First-principles data

We ran PET-OMat-S (machine-learned potential) on IrAl [P213] and found that its ΔHf is -0.79 eV per atom. As measured, IrAl (Pm-3m) has a formation enthalpy of -185 kJ/mol (give or take 0.018, by direct synthesis calorimetry).
We ran GGA-PBEsol on HfTiO4 [Pc] and found that its ΔHf is -3.41 eV per atom. In the lab, HfTiO4 (orthorhombic alpha-PbO2 type, disordered, Pbcn) shows a formation enthalpy of -2034 kJ/mol (powder, 298 K, oxide-melt solution calorimetry with tabulated oxide enthalpies).
When MgNdNi2P2 [P-3m1] is calculated with r²SCAN (remark: doubtful: it relaxed to a cell whose proportions differ from the given one's by over 8%), the ΔHf is -0.96 eV per atom.
We ran r²SCAN on Rb2SnH5F [I4mm] and found that its ΔHf is -0.58 eV per atom.
When Ta4Nb3 [P6/mmm] is calculated with r2SCAN-L, the ΔHf is 0.14 eV per atom.
We ran r²SCAN on PtSn4S8Se2 [P3m1] (remark: doubtful: it includes the strain energy of another functional's geometry) and found that its ΔHf is -0.49 eV per atom.
We ran RPA@r2SCAN on GeSiO4 [Cmmm] and found that its ΔHf is -2.39 eV per atom.
When SrCa3Rh2Ag2N2 [Fmmm] is calculated with WC (remark: doubtful: it includes the strain energy of another functional's geometry), the ΔHf is -0.57 eV per atom.
We ran GGA-PBEsol on MgBi2O6 [P-31m] and found that its ΔHf is -1.17 eV per atom.
When Li2PbGeS3Se [Cmc21] (Cm order with 39% unlike pairs) is calculated with PET-OMat-S (machine-learned potential), the ΔHf is -0.80 eV per atom.
When Ag4SF2 [I4/mmm] is calculated with rev-vdW-DF2, the ΔHf is -0.58 eV per atom.
We ran r²SCAN on Mg2Co3Ga [R-3m] and found that its ΔHf is -0.16 eV per atom.